With GGA-PBE, we obtain for Cl3OW (C2/m) a calculated direct band gap of 0.99 eV.

With r2SCAN+rVV10, we obtain for Ca2Pm3S4 (P-3m1) (remark: 4f levels left out) a calculated VBM–CBM gap of 0.0 eV.

Calculations on the gadolinium vanadium oxide GdVO4 (I41/amd) with GGA-PBE yield an average volume per atom of 14 A^3/atom. In the lab, it shows a volume of 13.86 Å³/atom (293 K, diffraction).

With r²SCAN, we obtain for the cobalt tantalum telluride CoTaTe2 (P21/c) a total magnetic moment per atom of 0.0 μ_B/atom.

Calculations on the sodium platinum phosphide Na2PtP2 (P21/c) with r2SCAN+rVV10 yield a calculated VBM–CBM gap of 0.4 eV.

With r²SCAN, we obtain for the strontium chromium tungsten oxide Sr3Cr2W2O12 (R3m) an average volume per atom of 12 A^3/atom.

With r²SCAN, we obtain for the tungsten iron boride W3FeB4 (Pmm2) a bulk modulus of 322 GPa.

Calculations on the lanthanum cerium iron oxide LaCeFe2O6 (Pmc21) with r2SCAN+U yield a calculated VBM–CBM gap of 0.3 eV.